Computed values

[r2SCAN meta-GGA] CaGeO2S (No. 99): cell volume per atom = 14.8 Å³/atom
[GGA-PBEsol] VNbMoP3 (No. 146): cell volume per atom = 14.3 Å³/atom
[SevenNet-l3i5 (machine-learned potential)] CsKBe2Br6 (No. 8): cell volume per atom = 35.2 Å³/atom
[PET-OMAD-S (machine-learned potential)] Sr4O3F2 (No. 12): cell volume per atom = 18.6 Å³/atom
[PET-OMat-S (machine-learned potential)] Cu3Al (No. 139): cell volume per atom = 12.4 Å³/atom
[r2SCAN+D3(BJ)] RbLiSnCl6 (No. 149), pressurized to 1 GPa: cell volume per atom = 27.7 Å³/atom
[HSE03] Mn2CrSn (No. 216): cell volume per atom = 19.0 Å³/atom
[OFR2] PdAl6Ge2 (No. 189): cell volume per atom = 16.7 Å³/atom
[AM05] Pt2NiSi6 (No. 164): cell volume per atom = 15.1 Å³/atom
[GGA-PBEsol] SrPt3P (No. 99): cell volume per atom = 17.9 Å³/atom
[HSE06 hybrid DFT] rock salt hafnium carbide, under biaxial strain of +2% in the (111) plane: cell volume per atom = 12.9 Å³/atom
[HSE06 hybrid DFT] Li2BaS2 (No. 139): cell volume per atom = 20.1 Å³/atom
[HSE06 hybrid DFT] Eu2Mg2SiGe (Pmc21): cell volume per atom = 24.8 Å³/atom
[DFT-LDA] Al3PAs2 (No. 44), pressurized to 2 GPa: cell volume per atom = 21.1 Å³/atom
[r2SCAN meta-GGA] Mg2Zn2S3Te (No. 38), pressurized to 2 GPa: cell volume per atom = 22.7 Å³/atom
[vdW-DF3-opt1] Sc2Br4ICl (No. 8): cell volume per atom = 30.3 Å³/atom
[GGA-PBEsol] CuAlS2 (P-4m2): cell volume per atom = 18.0 Å³/atom [observed: CuAlS2 (I-42d): volume = 18.38 Å³/atom (diffraction)]
[GGA-PBEsol] In3Al2N5 (R3m): cell volume per atom = 13.4 Å³/atom
[PBEsol+SOC] Al3BN4 (P-43m): cell volume per atom = 9.2 Å³/atom
[GFN1-xTB (tight binding)] SnPb4SeTe4 (No. 12), +2% [001] uniaxial strain: cell volume per atom = 28.2 Å³/atom
[HSE03] Zr4N2AsSb (No. 187): cell volume per atom = 16.4 Å³/atom
[r2SCAN meta-GGA] Ca2RhZn3 (No. 166): cell volume per atom = 18.6 Å³/atom
[HSE06+D3(BJ)] TlClBr2 (No. 1): cell volume per atom = 30.0 Å³/atom
[r2SCAN+D3(BJ)-ATM] Li3Ti3Ir3Sn2Si (No. 44): cell volume per atom = 14.6 Å³/atom
[Tersoff (force field)] 4H-silicon carbide, under biaxial strain of +0.5% in the (10-10) plane: cell volume per atom = 10.2 Å³/atom [observed: unstrained SiC (R3m): volume = 10.35 Å³/atom (diffraction)]
[r2SCAN+rVV10] V4NiPd (No. 65), under biaxial strain of -1.5% in the (001) plane: cell volume per atom = 12.7 Å³/atom
[rVV10] H2SO4 (C2/c): cell volume per atom = 10.8 Å³/atom [observed: volume = 11.15 Å³/atom (diffraction)]
[GGA-PBEsol] V4Ni (No. 12), under biaxial strain of -1.5% in the (001) plane: cell volume per atom = 12.2 Å³/atom
[PET-OMat-S+D3(BJ) (machine-learned potential)] ordered In0.5Ga0.5P (No. 156), pressurized to 1.5 GPa: cell volume per atom = 22.4 Å³/atom
[r2SCAN meta-GGA] Ba3SrIn4N4 (No. 107): cell volume per atom = 23.2 Å³/atom
[r2SCAN meta-GGA] CaSnS2 (No. 129), relaxed from the Pmn2_1 phase: cell volume per atom = 24.1 Å³/atom
[PET-OMAD-S (machine-learned potential)] MgSc2HfO6 (R-3): cell volume per atom = 12.0 Å³/atom